Simulation summary

## CdZn3O4 (R3m), -1.6% biaxial strain in the (11-20) plane
r²SCAN results
volume: 12.6 Å³/atom

## cubic Pt₄CdSc (#216)
GGA-PBEsol results
remark: without LO-TO splitting
highest zone-center phonon frequency: 271 cm-1

## orthorhombic Cd₂Mg₂S₃Te (#65)
HSE results
formation energy: -0.92 eV/atom

## tetragonal Ga₃InSc₄Sr₄ (#107)
GGA-PBEsol results
volume: 28.6 Å³/atom

## tetragonal NbAs (#109)
N12 results
volume: 16.7 Å³/atom
experiment: volume = 17.39 Å³/atom (diffraction)

## tetragonal TiTlAu₂AgS₄ (#111)
GGA-PBEsol results
remark: doubtful: the cell and its end members may not have kept one structure
energy of mixing from Ag3TlTiS4 and Au3TlTiS4 in the P-43m structure: 0.259 meV/atom

## In2MnCdF6 (Fm-3m)
r²SCAN results
remark: not the ground state
lowest optical phonon at the zone centre (negative if imaginary): -76.61 cm⁻¹

## WAl (Pm-3m)
GW (G₀W₀@PBE) results
calculated band gap: 0.00 eV

## MoPd2Au2 (P-3m1)
HSE results
calculated band gap: 0.00 eV

## rhombohedral Cd₃BeTeS₃ (#160), at the lattice parameters of BeHg₃TeS₃
HSE results
remark: without LO-TO splitting
highest zone-center phonon frequency: 441 cm-1

## tetragonal GaLaAsF (#129)
PET-MAD-S 1.6 (machine-learned potential) results
lowest optical phonon at the zone centre (negative if imaginary): -84.71 cm⁻¹

## tetragonal MoTiN (#123)
SCAN+rVV10 results
formation energy: -1.04 eV/atom

## Ag2AuIn (F-43m)
PET-MAD-S 1.6 (machine-learned potential) results
lowest optical phonon at the zone centre (negative if imaginary): 79.65 cm⁻¹

## tetragonal Zr₂As (#139), -2% strain applied along the [001] axis
PET-OMAD-S (machine-learned potential) results
energy relative to the unstrained cell: 4.951 meV/atom
uniaxial stress, positive in tension: -4.265 GPa

## rhombohedral HgNiBa₂ (#160)
HSE results
lowest optical phonon at the zone centre (negative if imaginary): 43.19 cm⁻¹

## tetragonal VRb₂KO₄ (#121), under an applied pressure of 2.5 GPa
GGA-PBEsol results
volume: 18.8 Å³/atom

## hexagonal AgSrSb (#187)
r²SCAN results
density: 6.003 g/cm³
mean distance to the nearest neighbour: 3.002 Å
lattice constant a: 4.725 Å
lattice constant c: 4.539 Å
mean distance from the Ag site to its 3 nearest neighbours: 2.728 Å

## hexagonal KIF₂ (#194), (101̄0) plane strained biaxially by -1.5%
GGA-PBEsol results
volume: 25.2 Å³/atom

## orthorhombic ZnCdMgO₃ (#44)
GGA-PBEsol results
volume: 13.1 Å³/atom

## tetragonal Zn₂GeTe₄ (#82)
r²SCAN+rVV10 results
remark: doubtful: it includes the strain energy of another functional's geometry
formation energy: -0.30 eV/atom

## rhombohedral Ni₃S₂ (#155)
r²SCAN-L results
formation energy: -0.43 eV/atom
experiment: formation enthalpy = -210 kJ/mol, or -0.43 eV/atom

## monoclinic Ag₅Au₂ (#12)
EAM (force field) results
lowest optical phonon at the zone centre (negative if imaginary): 71.09 cm⁻¹

## Cs4TlBr5 (I4), +0.5% biaxial strain in the (001) plane
GGA-PBEsol results
energy relative to the unstrained cell: 0.232 meV/atom
mean in-plane stress, positive in tension: 0.166 GPa

## tetragonal BiSeO (#139)
PET-OMAD-S (machine-learned potential) results
bulk modulus: 73 GPa